Calculated properties

When Pb2SnTiO6 (P4mm) (-1% uniaxial strain along [100]) is calculated with PBEsol, the lattice constant c is 4.195 Å, the density is 8.561 g/cm³, the mean distance to the nearest neighbour is 2.047 Å, the shortest distance from O to its first shell of neighbours is 1.762 Å, the longest distance from O to its first shell of neighbours is 2.175 Å and the mean transverse strain is 0.351 %.
When CoCu3Ti2W2 (#107) is calculated with MACE-MPA-0 (machine-learned potential), the shear modulus (Hill average) is 28.56 GPa, the Young's modulus (Hill average) is 81.62 GPa, the elastic constant C11 is 287.1 GPa, the elastic constant C12 is 114.2 GPa, the elastic constant C13 is 164.2 GPa and the elastic constant C33 is 267.9 GPa.
When BaCl2 (Pnma) is calculated with PBEsol, the mean electron effective mass is 0.70 electron masses.
We ran r²SCAN+rVV10 on MoSe3TeW (#1) and found that its lattice constant a is 3.360 Å, its lattice constant b is 5.811 Å, its lattice constant c is 13.89 Å, its density is 8.121 g/cm³, its mean distance to the nearest neighbour is 2.560 Å and its shortest distance from Se to its first shell of neighbours is 2.525 Å.
When Ge7Pb (#25) is calculated with PBE, the bulk modulus is 49 GPa.
When Ni2MgSn (Fm-3m) is calculated with PW91, the density of states within about 0.2 eV of the Fermi level is 0.486 states/eV per atom and the mean Fermi velocity is 6.653 10⁵ m/s.
When CdS2Sn (#99) is calculated with rev-vdW-DF2 (remark: doubtful), the density of states within about 0.2 eV of the Fermi level is 0.126 states/eV per atom.
We ran MACE-MPA-0 (machine-learned potential) on SSc (#225) (using the SmS cell parameters) (remark: without LO-TO splitting) and found that its highest zone-center phonon frequency is 125 cm⁻¹.
When Ba3HfO9Zr2 (#65) is calculated with PBE, the formation energy is -3.3 eV per atom.
When a 2D sheet of HfO2S3SeZr (biaxially strained in plane by +2%) is calculated with PBE (remark: doubtful), the electron affinity is 4.0 eV.
We ran LDA on Mo2S2SeTe (#156) ((0001) biaxial strain, ε = -2.4%) and found that its hole mass (harmonic mean over directions) is 0.687 m_e, its energy relative to the unstrained cell is 18.26 meV/atom and its mean in-plane stress, positive in tension is -6.521 GPa.
When Hf2Zr3S7Se3 (P3m1) is calculated with LAK, the mean electron effective mass is 0.72 electron masses.
We ran PBE on CuNiV6 (#200) and found that its formation energy is -0.1 eV per atom.
We ran GFN1-xTB (tight binding) on MoPtS4 (#164) and found that its density of states within about 0.4 eV of the Fermi level is 0.391 states/eV per atom.
When AlGaNP (Pc) is calculated with PBE+D3 (remark: doubtful: it includes the strain energy of another functional's geometry), the formation energy is -0.5 eV per atom.
We ran LDA on B2 AlRh (#221) and found that its density of states within about 0.2 eV of the Fermi level is 0.265 states/eV per atom, its mean Fermi velocity is 5.736 10⁵ m/s, its shear modulus (Hill average) is 99.18 GPa, its Young's modulus (Hill average) is 258.9 GPa, its elastic constant C11 is 322.5 GPa and its elastic constant C12 is 171.1 GPa.
We ran PBEsol on AgBiEu (#194) and found that its net magnetic moment is 2.3 μB per atom.
When AlGaO6Sc2 (#146) (+3% biaxial strain in (0001), no Poisson relaxation) is calculated with LDA, the mean electron effective mass is 2.15 electron masses.
When Zr3CN (R3c) (+3.6% biaxial strain in the (0001) plane) is calculated with PET-OMat-S (machine-learned potential), the energy relative to the unstrained cell is 39.59 meV/atom and the mean in-plane stress, positive in tension is 11.44 GPa.
When InN (#216) is calculated with GFN1-xTB (tight binding), the volume is 17 Å³ per atom. As measured, InN (P63mc) has a volume of 15.39 Å³/atom (diffraction).
When N6Ta5W (#162) is calculated with SevenNet-l3i5 (machine-learned potential), the bulk modulus is 340 GPa.
When C2N3Ta2W3 (#156) ((0001) biaxial strain, ε = +1%) is calculated with PBE, the volume is 11 Å³ per atom.
When HgMgS2 (#160) (using the MgCdS2 cell parameters) is calculated with HSE06, the theoretical smallest direct gap is 1.714 eV.
We ran SevenNet-l3i5 (machine-learned potential) on BaSrTa2O6 (P4/mmm) and found that its bulk modulus is 182 GPa.
When AlAs2Ga3P2 (#156) is calculated with PET-MAD-S 1.6 (machine-learned potential), the volume is 22 Å³ per atom.
When AlBN2 (P3m1) (-3% biaxial strain in the (0001) plane) is calculated with GLLB-SC (remark: doubtful), the mean electron effective mass is 1.16 electron masses.
When ZrMn6Al3As3 (P-6m2) (+4.5% biaxial strain in the (0001) plane) is calculated with PBEsol, the density of states within about 0.4 eV of the Fermi level is 0.578 states/eV per atom, the spin polarisation near the Fermi level is -6.44 %, the largest spin moment on one atom is 2.113 μB, the energy relative to the unstrained cell is 56.44 meV/atom and the mean in-plane stress, positive in tension is 13.39 GPa.
When TaW3Si3Ge (Pmm2) is calculated with PBEsol, the volume is 15 Å³ per atom.
When In8SSe7 (#6) is calculated with r²SCAN+D3(BJ), the volume is 29 Å³ per atom.
When CdPb6Se8Zn (#10) ((001) biaxial strain, ε = -1.5%) is calculated with GFN1-xTB (tight binding), the volume is 25 Å³ per atom.
When HfO2Ti (#174) is calculated with PBE, the formation energy is -2.5 eV per atom.
When NaBiHf2O6 (R3) (at 4 GPa) is calculated with GLLB-SC (remark: doubtful), the hole mass (harmonic mean over directions) is 2.452 m_e.